formula  space group  case  theory  remark  result  observed
orthorhombic Ge3HfO8  Immm  -1.5% uniaxial strain along [010]  GLLB-SC  -  electron band mass 0.32 m0  -
TiV2Si2C5  R3m  -  MACE-MPA-0 (machine-learned potential)  without LO-TO splitting  ω_max(Γ) 713 cm⁻¹  -
trigonal Ti2VCu3  P3m1  at 8 GPa  DFT (LDA)  -  electronic DOS in a window of about ±0.2 eV centered on the Fermi energy 0.816 states/eV per atom  -
orthorhombic CoNiGeSi  Pmm2  +1.2% biaxial strain in the (010) plane  AM05  -  calculated VBM–CBM gap 0.0 eV  -
tetragonal ordered Hf0.25Zr0.5Ti0.25O2  I-42m  +3% uniaxial strain along [100], other dimensions held  DFT (r2SCAN)  doubtful  direction-averaged hole mass mh (harmonic mean) 1.763 m0  -
rhombohedral HfSn3S8  R-3m  -  MACE-MPA-0 (machine-learned potential)  -  E_form -0.7 eV atom⁻¹  -
zinc-blende GaAs  -  +3% biaxial strain in the (001) plane, other dimensions held  DFT (PBE)  -  calculated VBM–CBM gap 0.0 eV  unstrained GaAs (cubic, F-43m): band gap 1.42 eV (direct)
monoclinic ordered Sn1.5Ge0.5SiN4  Pm  -  DFT (PBE)  -  shortest Si–neighbor distance in the first coordination shell 1.742 angstrom; longest Si–neighbour distance in the first coordination sphere 1.844 angstrom  -
orthorhombic NiW  Pmm2  -1% biaxial strain in the (001) plane  DFT (PBEsol)  -  lattice parameter a 2.607 angstrom; unit-cell parameter b 3.659 angstrom; unit cell dimension c 8.164 angstrom; mass density 15.51 g cm⁻³; ⟨dNN⟩ 2.547 angstrom; shortest Ni–neighbor distance in the first coordination shell 2.504 angstrom  -
monoclinic GaAl6SbAs6  Cm  -  rSCAN  doubtful  electron band mass 0.32 m0  -
SiGe  Cm  +1.6% biaxial strain in the (001) plane  GFN1-xTB (tight binding)  -  average volume per atom 24 A^3/atom  -
1T-TiSe2  P-3m1  -  r²SCAN+rVV10  -  electronic DOS in a window of about ±0.2 eV centered on the Fermi energy 0.246 states/eV per atom  -
tetragonal NaSr2CBr  P4mm  +1.5% uniaxial strain along [100]  SCAN  -  electronic DOS in a window of about ±0.2 eV centered on the Fermi energy 0.211 states/eV per atom  -
alpha-quartz SiO2  P3221  -2% biaxial strain in the (0001) plane  DFT (LDA)  -  average volume per atom 11 A^3/atom  unstrained SiO2 (P3221): volume 12.57 Å³/atom (diffraction)
orthorhombic AgAu3C8  Amm2  -  SevenNet-l3i5 (machine-learned potential)  doubtful: it includes the strain energy of another functional's geometry  E_form 2.2 eV atom⁻¹  -
tetragonal VZrC2  P4/mmm  -  DFT (PBE)  -  elastic-constant Debye temperature TD 773.8 K  -
monoclinic ordered Ta0.25Nb0.75P  C2  +2.25% uniaxial strain along [100]  DFT (PBEsol)  -  energy relative to the unstrained structure 9.413 meV/atom; uniaxial stress σ (positive in tension) 8.693 GPa  -
MoReTe4  -  atomically thin sheet, +2.4% uniaxial strain along a shortest lattice vector, other dimensions held  PET-OMAD-S (machine-learned potential)  -  energy relative to the unstrained structure 4.646 meV/atom; σ2D (uniaxial, tensile positive) 1.824 N/m  -
Zn2SiO4  I-42d  -1.5% biaxial strain in the (001) plane  HSE06@PBE  -  calculated VBM–CBM gap 4.8 eV  unstrained Zn2SiO4 (willemite, R-3): band gap 5.4 eV
C  Fd-3m  -  MACE-MPA-0 (machine-learned potential)  without LO-TO splitting  ω_max(Γ) 1161 cm⁻¹  highest zone-centre phonon 1332 cm⁻¹ (diamond, single crystal, Raman)
cubic Na2MoO4  -  -1.5% biaxial strain in the (111) plane  DFT (PBE)  -  calculated VBM–CBM gap 4.3 eV  unstrained Na2MoO4 (Fd-3m): optical gap 4.57 eV (absorption edge from [F(R)hv]^2 plot, UV-Vis diffuse reflectance)
Fe9CoPd2  P4/mmm  +0.75% biaxial strain in the (001) plane  PET-OMat-S (machine-learned potential)  -  average volume per atom 13 A^3/atom  -
tetragonal Ga2Cu  P4/mmm  -  DFT (PBE)  -  electronic DOS in a window of about ±0.2 eV centered on the Fermi energy 0.352 states/eV per atom  -
trigonal SnSi2CGe2  P3m1  -  rev-vdW-DF2  -  average volume per atom 18 A^3/atom  -